Simulation summary

| Crystal | Space group | System | Theory | Remark | Result | measured |
|---|---|---|---|---|---|---|
| orthorhombic MgO3Sn2 | No. 36 | - | SevenNet-l3i5+D3(BJ) (machine-learned potential) | doubtful: it relaxed to a cell whose proportions differ from the given one's by over 8% | atomic volume 15.8 Å3/atom | - |
| rhombohedral CdTe2Zn | No. 160 | Sb atom occupying a Te lattice site (Sb_Te) (next to 3 Cd and 1 Zn), 1 of 14 replaced | optB88-vdW | doubtful: it includes the strain energy of another functional's geometry | ΔE_sub 1.59 eV | - |
| orthorhombic MoSe4W | No. 51 | - | PBE+D3(BJ) | - | computed lowest direct band-gap energy E_dir 1.057 eV | MoSe4W (alloy, P63/mmc): smallest direct gap 1.56 eV (optical absorption at room temperature) |
| monoclinic La2O3 | No. 12 | neutral vacancy on the La sublattice (V_La), -2.4% biaxial strain in the (10-10) plane, 30-atom supercell | r2SCAN | - | total spin magnetic moment of the cell 3 Bohr magnetons; maximum site-projected spin moment 0.667 Bohr magnetons | - |
| orthorhombic AsGa3PSb (010) | No. 44 | film 4.1 angstroms in thickness | HSE06 | - | computed lowest direct band-gap energy E_dir 1.640 eV | - |
| γ-brass Ir2Zn11 | - | - | LAK | doubtful | density of states N(E) averaged over approximately EF ± 0.4 eV 0.298 states/eV per atom | - |
| 2H-AlN | - | neutral N antisite on the Al site (N_Al), Al-rich limit, 36-atom supercell | PET-OMat-S (machine-learned potential) | - | defect formation energy 12.31 eV | - |
| hexagonal GePt6Si2 | No. 174 | - | SevenNet-0 (machine-learned potential) | - | formation energy per atom -0.54 eV per atom | - |
| NaAsF6 | - | (001) film, about 8 Å thick (on the ordered crystal's own axes), with Cl for the outermost F | HSE06 | - | computed band gap Eg 5.44 eV | - |
| CuCrSe2 | R3m | - | SevenNet-l3i5 (machine-learned potential) | - | atomic volume 19.5 Å3/atom | volume 18.89 Å³/atom (diffraction) |
| trigonal AlAs3GaIn (11-20) | No. 156 | film 4.1 angstroms in thickness | HSE06 | - | computed band gap Eg 2.35 eV | - |
| trigonal As2Ge2Te5 | No. 164 | neutral Ge antisite on the As site (Ge_As), 36-atom supercell, elemental reference states | LDA | doubtful: it includes the strain energy of another functional's geometry | defect formation energy -0.18 eV | - |
| Ni3Ru5Ge2Si2 | Pm | - | MACE-MPA-0 (machine-learned potential) | - | atomic volume 12.8 Å3/atom | - |
| monoclinic Ga5InSeTe5 | No. 8 | - | LDA | doubtful: it includes the strain energy of another functional's geometry | formation energy per atom -0.33 eV per atom | - |
| thortveitite-type Ge2In2O7 (110) | No. 12 | film 10.5 angstroms in thickness | PBE0@PBE | - | computed lowest direct band-gap energy E_dir 4.327 eV | bulk Ge2In2O7 (C2/m): band gap 4.43 eV |
| rhombohedral C2TaV (10-10) | No. 166 | film 3.5 angstroms in thickness | PBEsol | - | average nearest-neighbor distance 2.033 Å; film thickness t from the outermost nuclear positions 2.201 Å; closest atom–atom distance 1.986 Å | - |
| tetragonal GaN4Sc2Y | No. 119 | - | revTPSS | - | computed band gap Eg 0.64 eV | - |
| trigonal AsGa2P (11-20) | No. 156 | film 7.9 angstroms in thickness | PBE | - | EA 3.79 eV | - |
| ScAlSi2O7 | C2 | - | SevenNet-l3i5+D3(BJ) (machine-learned potential) | - | atomic volume 10.5 Å3/atom | - |
| alabandite (MnS) | - | (001) surface, film 15.3 angstroms in thickness | PBE | not the ground state | net magnetic moment μ 2.30 μB per atom | - |
| monoclinic Br2NbP2Sc | No. 6 | - | LDA | - | computed band gap Eg 0.58 eV | - |
| rhombohedral CdMgSe2 (11-20) | No. 166 | film 3.9 angstroms in thickness | PBEsol | - | surface energy σ 0.47 J/m^2 | - |
| rocksalt MgSe (110) | - | film 11.7 angstroms in thickness | PBEsol | - | EA 3.82 eV | - |
| In4AlP3Sb2 | Cm | Sn substituting for Sb (next to 3 Al and 1 In), 1 in 6 | PBEsol | - | cell parameter a 7.390 Å; unit cell dimension b 4.273 Å; c-axis length 17.81 Å; mean distance between the dopant and its 4 nearest neighbours 2.663 Å; relative change in volume per atom 0.047 % | - |